Simulation summary

At the DD-PBE0 level, C$_7$H$_7$ClO$_4$ [P$\bar{1}$] shows a calculated band-gap energy of 5.5 eV. According to mBJ, the tin oxide SnO$_2$ [P6$_2$22] has an electron band mass of 0.43 m_0. In experiments on SnO2 (P42/mnm), the electron mass is 0.3 m_e (density-of-states). According to HSE, monoclinic Ba$_2$BiTaO$_6$ has a shortest Ta nearest-neighbour distance of 1.993 Å and a longest Ta–neighbour distance in the first coordination sphere of 1.994 Å. According to GGA-PBEsol, Ca2ZnGe2O7 [P-421m] has a V/N of 14 Å³/atom. Measurements on it find a volume of 13.66 Å³/atom (diffraction). At the GGA-PBEsol level, intermetallic Zr$_2$NiGa$_3$ [R$\bar{3}$m] (constrained to the Zr$_2$AuGa$_3$ lattice) shows a calculated band-gap energy of 0.0 eV. According to r²SCAN, the titanium indium oxide Ti$_3$InO [Cmcm] (at a pressure of 6 GPa) has a V/N of 14 Å³/atom. According to HSE06+D3(BJ), laitakarite (Bi$_4$Se$_3$) (under uniaxial strain of +2.4% in the [11$\bar{2}$0] direction) has an E(ε) − E(0) of 3.016 meV atom⁻¹ and a tension-positive uniaxial stress of 1.407 GPa. At the MACE-MPA-0 (machine-learned potential) level, intermetallic Nb$_2$Ir$_2$GaBi [I$\bar{4}$2d] shows a formation energy of -0.3 eV atom⁻¹. According to HSEsol+SOC, Lu3C2 [P-3m1] has an average DOS within approximately ±0.2 eV of the Fermi level of 0.252 states/eV per atom. At the MACE-MPA-0 (machine-learned potential) level, intermetallic RuRhNi$_2$Cu$_8$ [I4/mmm] shows an elastic modulus C$_{44}$ of 98.44 GPa, a Hill-averaged Poisson ratio of 0.333, a longitudinal sound speed in the polycrystalline material of 4.958 km/s, a transverse wave speed c$_T$ in a polycrystalline solid of 2.482 km/s and a θ$_D$^el of 359.7 K. At the r²SCAN level, intermetallic Ru$_2$PtAl$_4$ [R$\bar{3}$m] shows a bulk modulus B$_0$ of 177 GPa. According to evGW0@r²SCAN, Cd$_6$S$_2$SeTe$_3$ [Cm] has a calculated min. direct gap of 1.288 eV. At the r²SCAN level, RbCrTeO$_6$ [P312] (at a pressure of 5 GPa) shows a V/N of 14 Å³/atom. At the vdW-DF3-opt1 level, the strontium chloride SrCl$_2$ [P$\bar{3}$m1] shows an energy per atom referenced to the P63/mmc structure of -36.33 meV atom⁻¹. According to DFT-LDA, intermetallic Ni$_4$Rh [I4/m] has a calculated band-gap energy of 0.0 eV. According to GGA-PBEsol, KSrCO3F [P-6m2] (-2% biaxial strain in the (0001) plane) has a relative change in the (0001) interplanar spacing of 0.753 %.